TiTaRu2 [Fm-3m, cubic] by r2SCAN → theoretical band gap 0.0 eV
Gd2Cl3 [C2/m] by HSE06 → theoretical band gap 1.1 eV; vs measured: band gap = 0.85 eV (from slope of log resistivity vs 1/T, resistivity versus temperature)
Ag2PdO2 [Immm, orthorhombic] by r2SCAN → theoretical band gap 0.3 eV
K2SnP2 [Ibam, orthorhombic] by HSE06 → theoretical band gap 2.2 eV
Na2SnS2 [Pnma, orthorhombic] by HSE06 → theoretical band gap 0.9 eV
SrCa2Ti2O7 [Cmc2_1, orthorhombic] by HSE06 → theoretical band gap 3.7 eV
TlNbO4 [C2/c, monoclinic] by r2SCAN → theoretical band gap 2.1 eV
double perovskite barium indium niobate by r2SCANh → theoretical band gap 4.9 eV
Y2Mo4O15 [P21/c] by HSE06 → theoretical band gap 4.8 eV; vs measured: band gap = 3.5 eV (monoclinic, powder, UV-vis diffuse reflectance)
Be2Si2AsP3 [C2, monoclinic] by r2SCANh → theoretical band gap 1.8 eV
Tm3Sc2Al3O12 garnet by DD-RSH-CAM (remark: 4f levels left out) → theoretical band gap 8.0 eV
Al2CS [I-42d, tetragonal] by HSE06 → theoretical band gap 2.5 eV